| formula | space group | functional | result | lab value |
|---|---|---|---|---|
| ScMgZr₂ | No. 25 | r²SCAN | field gradient Vzz (Sc) -1.25 ×10²¹ V/m²; field gradient's asymmetry (Sc) 0.86; quadrupole coupling size (Sc) 6.65 MHz; highest NQR line (Sc) 1.31 MHz; field gradient Vzz (Mg) 1.59 ×10²¹ V/m²; field gradient's asymmetry (Mg) 0.45 | - |
| SrNiAl₄ | No. 51 | r²SCAN | energy of formation -0.42 eV per atom | - |
| AcCoN₃ | No. 12 | r²SCAN | volume 16.8 Å³ per atom | - |
| Sc₄AuGeC | No. 63 | r²SCAN | interband ε2 (3 eV) 13; interband ε2 (5 eV) 8.4 | - |
| Mg₃Rh₂CuIn₃ | No. 189 | r²SCAN | volume 17.8 Å³ per atom | - |
| CrTaO4 | Cmmm | HSE | calculated band gap 2.68 eV | CrTaO4 (alloy, P42/mnm): band gap = 2.82 eV (UV-vis diffuse reflectance) |
| Pb₃O₂(SO₃) | No. 36 | r2SCAN+rVV10 shifted to the HSE06 gap | refractive index at long wavelengths 2.21; electronic permittivity 4.87; refractive index at 589 nm 2.30; birefringence at long wavelengths 0.030; birefringence at 589 nm 0.029; Abbe number 18 | - |
| Sc8Ru2Ag | Imm2 | r²SCAN | reflectance (450 nm) 49 %; reflectance (550 nm) 51 %; reflectance (633 nm) 51 %; reflectance (650 nm) 51 % | - |
| Zr₅Ge₃N | No. 193 | r²SCAN | states at the Fermi level 0.39 per eV per atom | - |
| C₁₂H₁₀Dy₂O₁₆ | No. 2 | r2SCAN+rVV10 | hole mass (at 11° from a) 2.2 m_e; hole mass (at 5° from [111]) 6.2 m_e | - |
| MgVRuIr | No. 216 | r²SCAN | electrons per atom (filled shells, V 3d) 3.8; band centre from the Fermi level (filled shells, V 3d) -2.85 eV; electrons per atom (filled shells, Ru 4d) 7.6; band centre from the Fermi level (filled shells, Ru 4d) -2.72 eV; electrons per atom (filled shells, Ir 5d) 8.1; band centre from the Fermi level (filled shells, Ir 5d) -3.54 eV | - |
| BaMgAu2Ga | I-4m2 | r²SCAN | nearest neighbours (Au–Ga) 2.70 Å; nearest neighbours (Mg–Au) 2.70 Å; nearest neighbours (Ba–Au) 3.49 Å | - |
| K₃Bi₃PuS₈ | No. 166 | r2SCAN+rVV10 | hole mass (in the ab plane) 3.4 m_e; hole mass (along c) 14 m_e | - |
| Co₃RhGa₄ | No. 47 | r²SCAN | states at the Fermi level 0.30 per eV per atom | - |
| YPt₂Zn₉ | No. 141 | r²SCAN | colour CIELAB (L*) 82; colour CIELAB (a*) 2; colour CIELAB (b*) 4; colour CIELAB (C*) 4 | - |
| NaAg2CuCl6 | P1 | r²SCAN | volume 23.1 Å³ per atom | - |
| LiSbBr6 | C2/m | r2SCAN+rVV10 shifted to the HSE06 gap | refractive index at 589 nm (nearly perpendicular to the ab plane) 2.13; refractive index at 589 nm (at 4° from a) 2.26; refractive index at 589 nm (along b) 2.46 | - |
| RhV₂S₄ | No. 12 | r²SCAN | shear modulus 60.3 GPa; Young's modulus 149 GPa; Poisson ratio 0.24; density 4.93 g/cm³; hydrostatic bulk modulus 94.3 GPa; universal anisotropy index 0.21 | - |
| NaSc₃(H₂PO₃)₆(HPO₃)₂ | No. 2 | r²SCAN | gap slope with pressure 40.6 meV/GPa; calculated gap slope with log volume -1.01 eV; calculated least direct gap slope with log volume -1.01 eV; hydrostatic bulk modulus 24.9 GPa | - |
| La₄Si₄I₃ | No. 12 | r2SCAN+rVV10 | states at the Fermi level per eV per atom of its element (La 5d) 0.38; states at the Fermi level per eV per atom of its element (La 4f) 0.086; states at the Fermi level per eV per atom of its element (Si 3p) 0.18; states at the Fermi level per eV per atom of its element (I 5p) 0.033 | - |
| Ti₄WCo₃ | No. 123 | r²SCAN | net spin moment (with spin-orbit coupling) 2.29 μB per formula unit | - |
| SrCa₂VF₈ | No. 10 | r2SCAN+U | site moments (V) 2.33 μB | - |
| Cs₂CeW₃O₁₂ | No. 166 | r²SCAN | energy above hull 49 meV/atom; cohesive energy 6.09 eV/atom; density 6.39 g/cm³; formation energy with spin-orbit coupling -2.565 eV/atom | - |
| Tl₂CrPu₃O₁₂ | No. 12 | HSE | calculated band gap 1.90 eV | - |